formula; space group; functional; volume [Å³ per atom]; measured
BaSc2TiO6; R32, no. 155; rigid-ion Morse (force field); 13.2; -
NaBiO2; P63/mmc; PBE; 19.5; NaBiO2 (C2/c): volume = 15.60 Å³/atom (diffraction)
ZnSn5O6; P4mm, no. 99; rev-vdW-DF2; 17.8; -
high-temperature clinoenstatite (MgSiO3); C2/c, no. 15; optB88-vdW; 11.0; MgSiO3 (Pbca): volume = 10.39 Å³/atom (diffraction)